{"formula": "CaTaB4", "sg": "P6/mmm", "xc": "DFT-r2SCAN", "ratio of the second-greatest to the greatest of the three principal plasma energies": 1, "share of sunlight that a flat surface absorbs [%]": 50, "transmittance of daylight through a film 10 nm thick [%]": 27, "plasmonic quality −ε1/ε2 at 633 nm": 0.00, "reflectance at 633 nm [%]": 53, "contrast of the reflectance between polarisations at 633 nm [points]": 6}
{"formula": "SnZrY", "sg": "#139", "case": "start: r²SCAN", "xc": "G0W0@r2SCAN", "lifetime of electrons at 2 eV by G0W0 [fs]": 4.9, "inelastic mean free path of electrons at 2 eV by G0W0 [nm]": 1.9, "lifetime of holes at 2 eV by G0W0 [fs]": 4.3, "inelastic mean free path of holes at 2 eV by G0W0 [nm]": 0.9, "inelastic mean free path of electrons at 5 eV by G0W0 [nm]": 0.4}
{"formula": "Sr3CdO4", "sg": "Pm-3m", "xc": "r2SCAN+rVV10", "density [g/cm³]": 5.72, "energy above competing phases [meV/atom]": 40, "cohesive energy [eV/atom]": 4.89}
{"formula": "MgSnP2", "sg": "I-42d", "xc": "DFT-HSE06", "complexity factor of the electrons in HSE06": 0.9, "electron mass in HSE06, in the lightest direction [mₑ]": 0.18, "electron mass in HSE06, in the heaviest direction [mₑ]": 0.19, "least vertical distance from the electrons' band to the next, near its edge, in HSE06 [eV]": 0.07, "assured complexity factor of the electrons in HSE06": 0.9, "assured density-of-states mass of the electrons in HSE06 [mₑ]": 0.17}
{"formula": "TlCrS2O8", "sg": "#12", "xc": "r2SCAN+U", "volume [Å³/atom]": 14.2}
{"formula": "chalcopyrite AlGaAs2", "sg": "#122", "xc": "r2SCAN+rVV10", "energy of formation [eV/atom]": -0.52}
{"formula": "L12 Ga3Sc", "xc": "DFT-r2SCAN", "volume [Å³/atom]": 16.9, "measured": "volume = 17.17 Å³/atom (diffraction)"}
{"formula": "CdMg2O3", "sg": "#164", "xc": "r2SCAN's bands fitted to HSE06's (with spin-orbit coupling)", "band gap of the bands used, in HSE06 with spin-orbit coupling [eV]": 3.67}
{"formula": "Sr2GeO4", "sg": "P21/c", "xc": "r2SCAN with independent particles and HSE06's gap, at 589 nm", "birefringence at 589 nm, if that lies below the direct gap": 0.025, "refractive index at 589 nm, if that lies below the direct gap": 1.78}
{"formula": "CuNb4Si", "sg": "#124", "xc": "phonons alone in r2SCAN, at 300 K", "mean free path of electrons at 300 K in r2SCAN, with any correction for spin-orbit coupling [nm]": 2.2, "phonon-limited resistivity at 300 K in r2SCAN, with any correction for spin-orbit coupling [μΩ cm]": 72.56}
{"formula": "Co2BaN2", "sg": "#140", "xc": "DFT-r2SCAN", "volume [Å³/atom]": 16.4}
{"formula": "ZrO2", "sg": "#29", "xc": "PBE0", "static permittivity": 24.6, "measured": "ZrO2 (phase not stated): static permittivity = 25 (gate dielectric)"}
{"formula": "IrSc2O6", "sg": "#136", "xc": "Boltzmann equation in r2SCAN", "share of the lattice thermal conductivity that is tunnelling between modes at 300 K by the Boltzmann equation in r2SCAN [%]": 2.52, "mean width of the phonons, as a share of their frequency, at 300 K by the Boltzmann equation in r2SCAN [%]": 1.64}
{"formula": "Zn2TeSe", "sg": "#115", "xc": "a fit to the RPA's screening (on r2SCAN's bands)", "inverse range of the screening [Å⁻¹]": 1.20}
{"formula": "MoN2", "sg": "P-6m2", "xc": "DFT-HSE06", "computed least direct gap [eV]": 1.76}
{"formula": "Heusler Ni2MnSb", "sg": "Fm-3m", "case": "(111) surface", "xc": "DFT-PBEsol", "surface energy [J/m2]": 1.45}
{"formula": "ScMoSi", "sg": "P-62m", "xc": "DFT-PBEsol", "computed band gap [eV]": 0.00}
{"formula": "Ti4N5", "sg": "#87", "xc": "DFT-PBEsol", "resistivity at 300 K of a square wire 8 nm wide [μΩ cm]": 52.7}
{"formula": "PdK2S2", "sg": "#71", "xc": "r2SCAN+rVV10", "density [g/cm³]": 3.50, "energy above competing phases [meV/atom]": -83, "cohesive energy [eV/atom]": 3.57}
{"formula": "AlGeSe3", "sg": "R-3", "xc": "r2SCAN+D4", "shear modulus [GPa]": 21, "Young's modulus [GPa]": 53}
{"formula": "La4Ti3O12", "sg": "R-3", "xc": "DFT-r2SCAN", "bulk modulus [GPa]": 165}
{"formula": "Mo2CrB2", "sg": "P4/mbm", "xc": "DFT-r2SCAN", "root-mean-square Fermi velocity [10⁵ m/s]": 2.73, "plasma frequency along a [eV]": 3.26, "plasma frequency along b [eV]": 3.26, "plasma frequency along c [eV]": 2.58}
{"formula": "In2TeSe2", "sg": "I41md", "xc": "r2SCAN+rVV10", "lattice thermal conductivity in its best direction at 300 K by the Boltzmann equation in r2SCAN [W/(m K)]": 1.23}
{"formula": "MnHoGe", "sg": "#62", "xc": "DFT-r2SCAN", "remark": "4f moments left out", "largest atomic moment [μB]": 3.81, "magnetisation [T]": 0.00, "size of the spin polarisation at Fermi level [%]": 0.00, "lead of parallel spins over the best other order [meV per magnetic atom]": -72}